Simulation summary

CdK$_{3}$B$_{5}$O$_{10}$ (space group P2$_{1}$/c), using the r²SCAN-relaxed structure; B3LYP (remark: it relaxed far from the starting structure); calculated band gap 5.93 eV
Ruddlesden-Popper strontium orthotitanate (space group I4/mmm); r2SCANh; calculated band gap 3.29 eV [observed: band gap = 3.5 eV (powder, UV-Vis against BaSO4)]
nickel phosphorus trisulfide (NiPS$_{3}$) (space group C2/m); r2SCAN0; calculated band gap 4.42 eV [observed: band gap = 1.8 eV (monoclinic layered, single crystal, spectroscopic ellipsometry)]
alpha-Zn$_{2}$BaAs$_{2}$, using the r²SCAN-relaxed structure; G₀W₀@r2SCAN; calculated band gap 0.94 eV [observed: Zn2BaAs2 (tetragonal ThCr2Si2-type (beta), I4/mmm): band gap = 0.23 eV (ceramic, four-probe dc conductivity)]
chalcopyrite ZnSnAs2 (space group I-42d), on the r2SCAN+rVV10 structure; QSGW; calculated band gap 0.93 eV [observed: band gap = 0.7 eV (polycrystal, thermal gap from Arrhenius slope of high-temperature conductivity)]
Pb$_{2}$V$_{3}$O$_{18}$Se$_{5}$ (space group Pnma), geometry optimized at the r²SCAN+U level; r2SCAN0; calculated band gap 5.10 eV [observed: Pb2V3O18Se5 (orthorhombic): band gap = 3.14 eV]
rock-salt calcium selenide, geometry optimized at the r²SCAN+rVV10 level; an optimally tuned hybrid with spin-orbit coupling; calculated band gap 3.65 eV [observed: band gap = 3.85 eV]
alpha-niobium dioxide; PBEsol; calculated band gap 0.40 eV [observed: band gap = 0.88 eV]
monoclinic NaSbS2 (space group C2/c), on the r2SCAN structure; B3LYP; calculated band gap 2.03 eV [observed: optical gap = 1.73 eV (at room temperature, by diffuse reflectance, on a powder)]
α-arsenic telluride (space group C2/m); B3LYP (remark: it relaxed far from the starting structure); calculated band gap 1.09 eV [observed: band gap = 1.0 eV (298 K)]
orthorhombic zinc monoantimonide (space group Pbca); RPBE; calculated band gap 0.00 eV [observed: band gap = 0.56 eV (298 K, from conductivity slope or optical absorption edge, not stated which)]
B1 potassium fluoride, using the r²SCAN-relaxed structure; G₀W₀@r2SCAN; calculated band gap 10.66 eV [observed: band gap = 10.7 eV (rocksalt)]
WOCl4 (space group I4); RPBE (remark: it relaxed far from the starting structure); calculated band gap 1.94 eV
CoP3 (space group Im-3); r2SCANh; calculated band gap 0.24 eV [observed: band gap = 0.43 eV (skutterudite, 298 K)]
CsCl-type TlBr (space group Pm-3m); HSE06+D3; calculated band gap 2.42 eV [observed: band gap = 2.8 eV]
tetraindium tritelluride (In$_{4}$Te$_{3}$) (space group Pnnm), geometry optimized at the r²SCAN+rVV10 level; r2SCAN0; calculated band gap 1.18 eV [observed: band gap = 0.48 eV]
marcasite-type iron diselenide; HSE06; calculated band gap 1.95 eV [observed: band gap = 0.9 eV]
calcium metavanadate (CaV$_{2}$O$_{6}$) (space group C2/m); revPBE (remark: it relaxed far from the starting structure); calculated band gap 2.73 eV
InSmBa$_{2}$Se$_{5}$ (space group Cmc2$_{1}$), geometry optimized at the r²SCAN+rVV10 level; DD-RSH-CAM (remark: 4f levels left out); calculated band gap 2.41 eV
Cs2PdSe8 (space group I41/acd), on the r2SCAN+rVV10 structure; PBEsol+DMFT at 600 K with a fixed double counting, paramagnetic; calculated band gap 1.80 eV
rock-salt yttrium nitride, using the r²SCAN-relaxed structure; r2SCANh; calculated band gap 1.14 eV [observed: band gap = 1.5 eV]
CsGeB3O7 (space group Pna21); HSE06; calculated band gap 6.62 eV [observed: band gap = 5.76 eV]
Fe$_{2}$BP$_{3}$O$_{12}$ (space group P6$_{3}$/m); B3LYP; calculated band gap 4.05 eV
chalcopyrite copper aluminum ditelluride; B3LYP; calculated band gap 2.29 eV [observed: band gap = 2.06 eV (chalcopyrite, 300 K)]
spinel mercury chromium sulfide; vdW-DF3-opt2; calculated band gap 0.00 eV [observed: optical gap = 1.4 eV (optical absorption edge)]
cobalt(II) bromide (CoBr$_{2}$) (space group P$\bar{3}$m1); revPBE (remark: it relaxed far from the starting structure); calculated band gap 0.52 eV [observed: CoBr2 (P-3m1): band gap = 3.0 eV (film, 1 layer, scanning tunnelling spectroscopy)]
spinel tricobalt tetrasulfide; r2SCAN+D3; calculated band gap 0.42 eV
ferroelectric tin thiohypodiphosphate, using the r²SCAN-relaxed structure; LC-ωPBE; calculated band gap 7.29 eV
InBiBa$_{2}$Se$_{5}$ (space group Cmc2$_{1}$), geometry optimized at the r²SCAN+rVV10 level; QSGW; calculated band gap 2.41 eV [observed: band gap = 1.4 eV]
iron trigallide (FeGa$_{3}$) (space group P4$_{2}$/mnm), using the r²SCAN-relaxed structure; r2SCAN with its own U and V (remark: with U alone); calculated band gap 0.00 eV
perovskite lanthanum indate; PBEsol; calculated band gap 2.89 eV
alpha-strontium metasilicate (space group C2/c); HSEsol; calculated band gap 6.42 eV